{"compound": "trigonal Zr3PtS8", "space_group": "P-3m1", "method": "SCAN0", "computed smallest direct gap [eV]": 2.981}
{"compound": "monoclinic Ca8Te3SeF8", "space_group": "C2/m", "system": "fixed Ca8Te3SeH8 cell", "method": "HSE06", "computed smallest direct gap [eV]": 2.611}
{"compound": "cubic BiTlF6", "space_group": "Fm-3m", "system": "uniaxial [001] strain of -1.2%", "method": "r2SCAN", "computed smallest direct gap [eV]": 3.329}
{"compound": "tetragonal BiTaO4", "space_group": "I41/amd", "method": "LC-ωPBE", "computed smallest direct gap [eV]": 9.618, "median energy of the optical transitions [eV]": 13.59, "experiment": "BiTaO4 (P-1): band gap 2.77 eV (powder, UV-visible diffuse reflectance)"}
{"compound": "hexagonal Na2SeS", "space_group": "P63mc", "system": "under biaxial strain of +1.6% in the (10-10) plane", "method": "LDA", "computed smallest direct gap [eV]": 0.533}
{"compound": "triclinic Ca10N4SeS3", "space_group": "P1", "method": "GW (G₀W₀@r²SCAN)", "computed smallest direct gap [eV]": 2.314}
{"compound": "triclinic C18H14O2Se2", "space_group": "P-1", "system": "ε_biax = +1.5% in the (010) plane, all other strains zero", "method": "evGW0@r²SCAN", "computed smallest direct gap [eV]": 2.544}
{"compound": "orthorhombic Zn2Hg2SSe2Te", "space_group": "Amm2", "method": "r2SCAN", "remark": "doubtful: the gap is so narrow that the bands may be crossed or inverted", "computed smallest direct gap [eV]": 0.125}
{"compound": "triclinic C5H7N11O6", "space_group": "P-1", "system": "at a pressure of 1 GPa", "method": "DD-PBE0", "computed smallest direct gap [eV]": 4.483}
{"compound": "rhombohedral CsGeF3", "space_group": "R3c", "method": "HSE06@PBE", "computed smallest direct gap [eV]": 5.436}
{"compound": "triclinic C16H8N2", "space_group": "P-1", "system": "at a pressure of 1.5 GPa", "method": "HSE06+D3", "computed smallest direct gap [eV]": 2.086}
{"compound": "monoclinic K2Pt4SeS5", "space_group": "Cm", "method": "HSE06", "computed smallest direct gap [eV]": 2.127}
{"compound": "chalcopyrite ZnSiP2", "space_group": "I-42d", "system": "+1.6% biaxial strain in the (001) plane, other dimensions held", "method": "PBEsol", "computed smallest direct gap [eV]": 1.133, "experiment": "unstrained ZnSiP2 (I-42d): smallest direct gap 3.03 eV (80 K, thermoreflection)"}
{"compound": "cubic perovskite TlCdF3", "method": "DD-PBE0", "computed smallest direct gap [eV]": 6.816, "median energy of the optical transitions [eV]": 10.69}
{"compound": "triclinic C9H6AuClN3PS3", "space_group": "P-1", "system": "at a pressure of 2 GPa", "method": "HISS", "computed smallest direct gap [eV]": 4.228, "hole mass (harmonic mean over directions) [m_e]": 1.538}
{"compound": "orthorhombic ZnGaNO", "space_group": "Pca21", "system": "uniaxial [100] strain of +1.5%", "method": "HSE06", "computed smallest direct gap [eV]": 2.620}
{"compound": "BN", "space_group": "P-6m2", "system": "+3% uniaxial strain along [1-100], other dimensions held", "method": "LDA", "computed smallest direct gap [eV]": 4.154, "experiment": "BN (hexagonal (layered), P63/mmc): smallest direct gap 6.42 eV (film, 300 K, photocurrent excitation spectroscopy)"}
{"compound": "hexagonal SnMg2F6", "space_group": "P-62m", "method": "PBE0@PBE", "computed smallest direct gap [eV]": 6.183}
{"compound": "triclinic C6H8Al2O4", "space_group": "P-1", "system": "uniaxial [001] strain of +2%", "method": "B1WC", "computed smallest direct gap [eV]": 4.479}
{"compound": "trigonal CaZn2O3", "space_group": "P3m1", "method": "GW (G₀W₀@PBE)", "computed smallest direct gap [eV]": 2.354}
{"compound": "RbScO2", "space_group": "R-3m", "method": "LDA", "computed smallest direct gap [eV]": 3.559}
{"compound": "cubic perovskite NaNbO3", "system": "at a pressure of 4 GPa", "method": "HSE06", "computed smallest direct gap [eV]": 3.900, "experiment": "NaNbO3 (Pbcm) at ambient pressure: smallest direct gap 4.45 eV (295 K, spectroscopic ellipsometry)"}
{"compound": "monoclinic SnGa4S7", "space_group": "Pc", "system": "under biaxial strain of +1% in the (001) plane", "method": "HSE06", "computed smallest direct gap [eV]": 3.345, "experiment": "unstrained SnGa4S7 (monoclinic, Pc): band gap 3.1 eV"}
{"compound": "BaSrLaTaO6", "space_group": "Cm", "system": "-1.5% uniaxial strain along [001]", "method": "HSE06", "computed smallest direct gap [eV]": 5.394, "energy relative to the unstrained cell [meV/atom]": 2.004, "uniaxial stress, positive in tension [GPa]": -2.609}